First-principles data

Crystal	Symmetry	System	Functional	Mean atomic volume [Å³ per atom]	expt.
ordered Hf₀.₅Zr₀.₅N	P4/mmm	(001) biaxial strain, ε = +1.6%	PW91	12.2	-
AlP	P-6m2	-	PET-OMAD-S (machine-learned potential)	16.5	-
NiSi₄Ti	R-3m	under uniaxial strain of +0.5% in the [11-20] direction	MACE-MPA-0 (machine-learned potential)	14.8	-
GeHf₅N₈	Pm	-	MACE-MPA-0 (machine-learned potential)	15.3	-
AlLaO₃	Imma	-	DFT (PBEsol)	10.8	AlLaO3 (Pm-3m): volume = 11.11 Å³/atom (diffraction)
IrW	Pm-3m	-	DFT (PBEsol)	15.2	IrW (Pmma): volume = 14.78 Å³/atom (diffraction)
MoSi₂Ti	Pmc2₁	(100) biaxial strain, ε = +0.75%	PET-MAD-S 1.6 (machine-learned potential)	14.3	-
β-HV₂	C2/m	(001) biaxial strain, ε = -1.5%	DFT (PBE)	9.6	-
GaN₄NbSr₂	P4mm	-	DFT (PBEsol)	14.9	-
Y2Sc5N7	R-3m	+3% biaxial strain in the (0001) plane	DFT (LDA)	12.3	-
Hf2Ag	I4/mmm	at 1.5 GPa	PET-OMat-S (machine-learned potential)	20.5	-
B7N4P3	R3m	+1.5% biaxial strain in the (0001) plane	PET-MAD-S 1.6 (machine-learned potential)	8.5	-
BiPSeTe₂	R3m	-	PET-OMat-S+D3(BJ) (machine-learned potential)	27.2	-
TiVZn₆	P4/mmm	under uniaxial strain of +1% in the [110] direction	DFT (r2SCAN)	14.1	-
N₃Ta₅Ti	Cm	-	MACE-MPA-0 (machine-learned potential)	13.3	-
Mg8S7Se	P3m1	-	DFT (LDA)	22.2	-